Computed values

[HSE06] SiSe2 (P63/mmc): calculated bandgap = 0.00 eV [experiment: SiSe2 (phase not stated): band gap 2.4 eV]
[LDA] ordered In₀.₅Ga₀.₅N (P3m1): calculated bandgap = 0.33 eV [experiment: In0.5Ga0.5N (alloy, wurtzite, P63mc): band gap 1.75 eV (film, 295 K, optical absorption)]